When Li2BaCaAs2 (P-3m1) (on the lattice of Li2BaCaP2) is calculated with DFT-LDA, the lowest optical phonon at the zone centre (negative if imaginary) is 84.24 cm⁻¹.

We ran HSE06+D3(BJ) on monoclinic hafnium triselenide (P21/m) and found that its volume is 22.3 Å³ per atom.

We ran HSE06+D3 on rhombohedral SiCl3 (R-3) (under an applied pressure of 8 GPa) and found that its volume is 21.2 Å³ per atom.

We ran HSE06+D3(BJ) on rhombohedral C5P4 (R3c) (under an applied pressure of 1 GPa) (remark: without LO-TO splitting) and found that its top optical phonon is 1605 cm⁻¹.

We ran DFT-LDA on cubic VFe2Si (Fm-3m) (under an applied pressure of 7.5 GPa) and found that its net moment is 0.16 μB per atom.

When rhombohedral Sc3Bi2 (R-3m) is calculated with GGA-PBEsol (remark: without LO-TO splitting), the top optical phonon is 256 cm⁻¹.

We ran HSE on tetragonal Ta4NiAl (I422) and found that its lowest optical phonon at the zone centre (negative if imaginary) is 58.12 cm⁻¹.

We ran MEAM (force field) on PtCu3 (Pm-3m) (+2% uniaxial strain along [110]) and found that its volume is 12.8 Å³ per atom.

We ran HSEsol on tetragonal PdNiSn4 (P4/mmm) (under an applied pressure of 6 GPa) and found that its density of states within about 0.2 eV of the Fermi level is 0.289 states/eV per atom.

When In8N5P3 (P3m1) is calculated with PET-OMat-S (machine-learned potential) (remark: without LO-TO splitting), the top optical phonon is 510 cm⁻¹.

We ran B3LYP on tetragonal SnSi2 (I-4m2) (+2% biaxial strain parallel to (001), zero out-of-plane strain) and found that its calculated smallest direct gap is 1.508 eV.

When orthorhombic MgVO3 (Cmcm) (-3% [001] uniaxial strain, lateral dimensions fixed) is calculated with GGA-PBEsol, the largest spin moment on one atom is 0.747 μB, the energy relative to the unstrained cell is 9.289 meV/atom and the uniaxial stress, positive in tension is -7.283 GPa.

We ran PET-OMat-S (machine-learned potential) on orthorhombic CN (Pnnm) (ε_biax = -1.5% in the (010) plane) and found that its energy relative to the unstrained cell is 11.49 meV/atom and its mean in-plane stress, positive in tension is -12.43 GPa.

When hexagonal Nb2W3C2N3 (P-6m2) is calculated with MACE-MPA-0 (machine-learned potential), the energy of formation is -0.33 eV per atom.

We ran MACE-MPA-0+D3(BJ) (machine-learned potential) on rhombohedral Zn2SSe (R3m) (+2% biaxial strain parallel to (0001), zero out-of-plane strain) and found that its energy relative to the unstrained cell is 8.467 meV/atom and its mean in-plane stress, positive in tension is 3.051 GPa.

When orthorhombic LuSbO4 (Cmmm) is calculated with GGA-PBEsol, the mean electron mass is 0.26 electron masses.

When orthorhombic Ba2Sr3Pd (Immm) (ε_biax = -2.4% in the (001) plane) is calculated with r²SCAN, the lowest optical phonon at the zone centre (negative if imaginary) is 29.95 cm⁻¹.

When tetragonal V2In (I4/mmm) is calculated with GGA-PBEsol, the elastic constant C13 is 94.69 GPa, the elastic constant C33 is 218.2 GPa, the elastic constant C44 is 111.4 GPa, the Poisson's ratio (Hill average) is 0.244, the longitudinal speed of sound in a polycrystal is 5.897 km/s and the transverse speed of sound in a polycrystal is 3.433 km/s.

We ran PET-OMat-S (machine-learned potential) on Hf2TiCoV4Ge4 (Amm2) and found that its lowest optical phonon at the zone centre (negative if imaginary) is 63.44 cm⁻¹.

We ran PET-OMat-S (machine-learned potential) on orthorhombic Mg2CdZn2Se5 (Imm2) and found that its bulk modulus is 49 GPa.

We ran r²SCAN on Ti6In2P (P-62m) and found that its resistivity at 300 K is 41.1 μΩ cm.

We ran OFR2 on tetragonal TaIr4Al5 (P4/mmm) and found that its calculated band gap is 0.00 eV.

We ran GGA-PBEsol on trigonal Au4In3GaO8 (P-3m1) and found that its elastic constant C33 is 368.4 GPa, its elastic constant C44 is 19.17 GPa, its Poisson's ratio (Hill average) is 0.381, its longitudinal speed of sound in a polycrystal is 4.379 km/s, its transverse speed of sound in a polycrystal is 1.920 km/s and its elastic Debye temperature is 268.2 K.

We ran GGA-PBEsol on tetragonal K2AgAuH6 (I4/mmm) (remark: doubtful) and found that its static permittivity is 13.3.

In experiments on unstrained CaMoO4 (scheelite, I41/a), the highest zone-centre phonon is 880 cm⁻¹ (powder, Raman). We ran MACE-MPA-0 (machine-learned potential) on powellite (calcium molybdenum oxide) (ε_biax = -0.5% in the (110) plane) (remark: without LO-TO splitting) and found that its top optical phonon is 836 cm⁻¹.

We ran PET-OMat-S (machine-learned potential) on cubic MnFe2In (Fm-3m) (remark: not the ground state) and found that its shear modulus (Hill average) is 51.15 GPa, its Young's modulus (Hill average) is 141.4 GPa, its elastic constant C11 is 230.5 GPa, its elastic constant C12 is 185.2 GPa, its elastic constant C44 is 87.33 GPa and its Poisson's ratio (Hill average) is 0.382.

When rhombohedral aluminum(III) oxide (R3m) (ε_biax = +1.5% in the (0001) plane) is calculated with rigid-ion Morse (force field), the energy relative to the unstrained cell is 6.361 meV/atom and the mean in-plane stress, positive in tension is 7.518 GPa.

When tetragonal WRu2Ni (P4/mmm) (constrained to the NbRu2Ni lattice) is calculated with r²SCAN, the density of states within about 0.2 eV of the Fermi level is 0.558 states/eV per atom, the mean Fermi velocity is 4.771 10⁵ m/s and the largest spin moment on one atom is 0.000 μB.

When trigonal Mg3STe2 (P-3m1) (+2% biaxial strain parallel to (10-10), zero out-of-plane strain) is calculated with LDA+SOC, the calculated band gap is 0.00 eV.

We ran TASK on cubic Cs2RbIrO6 (Fm-3m) and found that its mean electron mass is 2.12 electron masses.

We ran GGA-PBEsol on In4PAs2Sb (R3m) and found that its bulk modulus is 53 GPa.

When tetragonal lanthanum oxytelluride (I4/mmm) is calculated with GGA-PBEsol (remark: without LO-TO splitting), the top optical phonon is 420 cm⁻¹.